Calculated properties

r²SCAN+U, scaled to measurement run on hexagonal perovskite Ba₅Ta₄O₁₅, ion: Mn4+ finished: Mn⁴⁺ R-line energy (r²SCAN+U) = 1.79 eV
r²SCAN+rVV10 run on rock-salt CsF (Fm3̄m, no. 225) finished: net magnetization = 0.0 Bohr magnetons per atom
r²SCAN run on orthorhombic Cu1 La1 Te2 (Pnma, no. 62) finished: mass per unit volume = 5.96 g cm⁻³, formation energy with respect to competing phases = 85 meV atom⁻¹, E_coh per atom = 4.23 eV atom⁻¹
r²SCAN run on trigonal F6 Na1 Rb1 Th1 (P3̄, no. 147) finished: calculated bandgap = 7.4 eV
r²SCAN run on RaNiSi (C2/m), (110) surface, no spin finished: surface energy σ = 0.5 J/m²
r²SCAN run on Si defect model 462253 (atoms added: 2 B, 1 F and 1 H, atoms removed: 1 Si, net charge: −1) finished: E_rel (start = 0) = -0.36 eV
VASP (PBEsol with hybrid band edges) run on solid solution of 32% AlAs in GaAs, grown with anion share 0.5 at 900 °C and doped with 10^20.4 carbon atoms per cm³ finished: log₁₀(p/cm⁻³) = 18.39, acceptor depth = 0.0350 eV, μ − μ_sat = 1.49 eV
r²SCAN+rVV10 run on tetragonal ordered CaTe₀.₅Se₀.₅ (P4/mmm, no. 123) finished: formation energy per atom = -2.1 eV atom⁻¹
GGA-PBE run on rhombohedral Cs1 Sr1 Te4 Y2 (R3̄m, no. 166) finished: formation energy per atom = -1.5 eV atom⁻¹
VASP (PBEsol, Makov-Payne) run on Sn in Al32Ga16N48 at +2% strain finished: (+/−) level depth = -0.152 eV, optical ionization energy = 0.999 eV
r²SCAN run on tetragonal Cs1 Li1 Mo1 O4 (I4̄, no. 82) finished: mass per unit volume = 3.48 g cm⁻³, formation energy with respect to competing phases = -22 meV atom⁻¹, E_coh per atom = 5.08 eV atom⁻¹
r²SCAN run on Ni4BiSb3 (P-6m2) finished: mass per unit volume = 9.51 g cm⁻³, formation energy with respect to competing phases = 14 meV atom⁻¹, E_coh per atom = 3.74 eV atom⁻¹, total density of states (TDOS) at EF = 0.48 per eV per atom
r²SCAN run on rutile FeO₂ finished: mass per unit volume = 4.94 g cm⁻³, formation energy with respect to competing phases = -11 meV atom⁻¹, E_coh per atom = 4.87 eV atom⁻¹
r²SCAN+rVV10 run on Rb2LiScCl6 (Fm-3m) finished: volume = 25 Å³ per atom
VASP (PBEsol with hybrid band edges) run on diamond (C), doped with 10^19.7 cm⁻³ B, grown at 1700 °C finished: log₁₀(p/cm⁻³) = 17.65, base-10 logarithm of the equilibrium solubility in cm⁻³ = 19.76, μ − μ_sat = -0.0437 eV
HSE06+D3 run on monoclinic Al2 Cl1 Cu1 Te3 (Cm, no. 8) finished: calculated bandgap = 2.1 eV
r²SCAN run on orthorhombic As1 Si1 U2 (Cmcm, no. 63) finished: largest atom-resolved magnetic moment = 2.40 Bohr magnetons, μ_0M_s = 0.00 T, magnitude of the spin polarization at the Fermi level = 0.0 %, ferromagnetic stabilization energy relative to the lowest competing magnetic order = -9 meV per magnetic atom
Our DFT code (PBEsol) run on SiC: 4H-SiC with 2 C and 1 O added, and 1 Si removed, in charge state −1, structure 74d7f4 finished: E_rel (start = 0) = 0.03 eV
HSE (33% exact exchange) defect energies in mass action run on GaAs, doped with 10^16.3 cm⁻³ Zn, grown at 850 °C with anion share 0.35 (remark: an upper limit) finished: log10(compensating charge concentration [cm^-3]) = 12
PET-MAD corrected by r²SCAN, by classical dynamics run on tetragonal Bi1 F4 Na1 (I4₁/amd, no. 141), element: F, temperature: 800, vacancies: 0 (remark: the mean slope of a curved Arrhenius plot) finished: Arrhenius barrier E_act for F diffusion in the ideal crystal, by MD with a DFT-corrected force field = 0.39 eV
r²SCAN run on orthorhombic As1 P1 Rh6 Si1 (Imm2, no. 44) finished: net magnetization = 0.0 Bohr magnetons per atom
r²SCAN run on tetragonal Ir2 Si2 Zr1 (P4/nmm, no. 129) finished: volume = 16 Å³ per atom
r²SCAN+U run on orthorhombic Mg1 O3 V1 (Cmcm, no. 63) (remark: the magnetic order is undecided) finished: largest atom-resolved magnetic moment = 0.72 Bohr magnetons, μ_0M_s = 0.00 T, ferromagnetic stabilization energy relative to the lowest competing magnetic order = 0.0 meV per magnetic atom
r²SCAN run on tetragonal Pb2 Rh1 (I4/mcm, no. 140) finished: volume = 22 Å³ per atom; vs experiment: volume = 21.64 Å³/atom (diffraction)
r²SCAN run on trigonal Cs1 F2 O6 Rb2 Tl1 V2 (P3̄m1, no. 164) finished: volume = 20 Å³ per atom
r²SCAN+rVV10 run on Li2Nb8Rh7Pt2 (I4/mmm) finished: mass per unit volume = 10.63 g cm⁻³, formation energy with respect to competing phases = 70 meV atom⁻¹, E_coh per atom = 6.25 eV atom⁻¹, total density of states (TDOS) at EF = 0.75 per eV per atom
r²SCAN run on hexagonal Al6 Sm1 Sr1 (P6̄m2, no. 187) (remark: 4f moments left out) finished: net magnetization = 0.0 Bohr magnetons per atom
r²SCAN+rVV10 run on orthorhombic Hf2 N2 Te1 (001) (Immm, no. 71) finished: IP = 5.7 eV
Our DFT code (r²SCAN) run on ZnTe grown at 720 °C (anion share 1) with Cu at a doping level of 10^18.02 cm⁻³ finished: log₁₀(p/cm⁻³) = 18.80, acceptor depth = 0.0873 eV, log10(compensating charge concentration [cm^-3]) = 12.36, μ − μ_sat = -0.853 eV
HSE run on wolframite-type ScNbO4 (P2/c) finished: calculated Eg (direct) = 5.17 eV; vs experiment: optical gap = 4.8 eV (from a fit with excitons, not a Tauc plot, at room temperature, by diffuse reflectance, on a powder)
VASP (mBJ) run on 1.4 µm thick Al₄As₃Sb layer with a doping concentration of 3 × 10¹⁶ cm⁻³ (remark: an upper limit) finished: log10 tunneling leakage at breakdown = -20 A/cm²
r²SCAN+rVV10 run on rhombohedral ordered Ba₀.₂₅Ca₀.₇₅Te (R3̄m, no. 166) finished: formation energy per atom = -2.0 eV atom⁻¹